DFT results

Titanium replacing indium (site 1 of 2) in In₂Ga₂AlP₅ (Cm, No. 8) (sublattice concentration 1/6) was studied in GGA-PBEsol, where its net magnetic moment of the simulation cell (spin only) equals 0.995 μ_B and its maximum atom-resolved spin moment equals 0.650 μ_B.
Bi substituting for Mo (next to 6 Se) in W2Mo2Se7Te (P3m1) (1 in 6) was studied in LDA (remark: doubtful), where its net magnetic moment of the simulation cell (spin only) equals 0.000 μ_B and its maximum atom-resolved spin moment equals 0.000 μ_B.
Within LDA, a neutral arsenic monovacancy (site 3 of 4) in In₅NAs₄ (Cm, No. 8) (relative to the pure elements, supercell of 30 atoms) (remark: doubtful: it includes the strain energy of another functional's geometry) is found to have a formation energy E_f of 2.17 eV.
Within rev-vdW-DF2, a nanosheet of CaSnF₂I₂ (P4mm, No. 99) (1-layer slab) (remark: doubtful) is found to have an ionization potential of 6.02 eV.
Within PBE0@PBE, a (100) film of RbC2N3 (about 9 Å thick, with P for the outermost N) is found to have a theoretical min. direct gap of 4.556 eV.
Within GGA-PBEsol, GaBAl₂As₂Sb₂ (Cm, No. 8) is found to have an average bond length from Ga to its 4 closest atoms of 2.590 angstrom and an average bond length from B to its 4 closest atoms of 2.244 angstrom.
YAl4 (Imma) was studied in GGA-PBEsol, where its formation energy equals -0.36 eV/atom.
Zinc replacing gallium in GaAlO₃ (R3c, No. 161) (sublattice concentration 1/8) was studied in GGA-PBEsol (remark: doubtful), where its net magnetic moment of the simulation cell (spin only) equals 1 μ_B.
Within GGA-PBEsol, a (110) slab of rocksalt LuS (thickness t = 11.3 Å) is found to have a surface energy σ of 1.18 J/m^2.
Fe₅Ni₃B₄ (Pm, No. 6) was studied in LDA, where its magnetization M equals 0.77 μ_B/atom.
The (001) surface of rock-salt TiN (Fm-3m) (10.5 Å film) was studied in GGA-PBE, where its electronic DOS in a window of about ±0.2 eV centered on the Fermi energy equals 0.417 states/eV per atom.
Within GGA-PBEsol, a (110) slab of rocksalt InN (Fm3̄m, No. 225) (thickness t = 8.2 Å) is found to have an electronic DOS in a window of about ±0.2 eV centered on the Fermi energy of 0.237 states/eV per atom.
Within HSE, Si substituting for Al (site 1 of 2) in AlBN2 (P3m1) (under -2% of biaxial strain in the (0001) plane (on the ordered crystal's own axes), 1 in 8) (remark: doubtful) is found to have a net magnetic moment of the simulation cell (spin only) of 0.500 μ_B and a maximum atom-resolved spin moment of 0.026 μ_B.
ordered Al₀.₇₅Ga₀.₂₅N (Pm3̄m, No. 221) was studied in GGA-PBEsol, where its density equals 4.999 g/cm³, its mean nearest-neighbor separation equals 2.047 angstrom, its lattice parameter along the a axis equals 4.095 angstrom, its average bond length from Al to its 6 closest atoms equals 2.047 angstrom and its average bond length from Ga to its 6 closest atoms equals 2.047 angstrom.
Cs₂SnCl₂I₄ (I4/mmm, No. 139) was studied in GGA-PBE, where its formation energy equals -1.40 eV/atom.
Within GGA-PBEsol, a (112̄0) slab of Ag₂TaNbO₆ (R3̄, No. 148) (thickness t = 8.2 Å) is found to have an EA of 4.33 eV.
W3MoS6Se2 (P3m1) was studied in PBE+D3(BJ), where its lattice parameter along the a axis equals 3.183 angstrom and its c lattice constant equals 24.55 angstrom.
Within LAK, Ga substituting for In in Ni4Al3In (Im-3m) (1 in 4) is found to have an electronic DOS in a window of about ±0.4 eV centered on the Fermi energy of 0.468 states/eV per atom.
Within r²SCAN, vacancy-ordered double perovskite Cs₂SnCl₆ is found to have a lattice parameter along the a axis of 10.48 angstrom, a density of 3.445 g/cm³, a mean nearest-neighbor separation of 2.733 angstrom and a shortest interatomic distance d_min of 2.455 angstrom. As measured, it has a = 10.372 Å (cubic vacancy-ordered perovskite, powder XRD).
A (0001) slab of Ta₂MoCo₉ (R3̄m, No. 166) (thickness t = 6.1 Å) was studied in r²SCAN, where its work function φ equals 5.04 eV.
Within MACE-MPA-0 (machine-learned potential), ZrSn₃Si₄S₂O₁₄ (Pm, No. 6) is found to have a cell volume per atom of 13.3 Å³ per atom.
Within PBE+D3(BJ), a nanosheet of PAsO₄ (Pnma, No. 62) (1-layer slab) is found to have a theoretical bandgap energy of 4.35 eV.
A neutral lithium interstitial in diamond cubic Si (relative to the pure elements, supercell of 54 atoms) was studied in LDA (remark: doubtful: it includes the strain energy of another functional's geometry), where its formation energy E_f equals -0.03 eV.
Within GGA-PBEsol, hexagonal Li3Sb (P63/mmc) is found to have a me* of 0.28 m_0.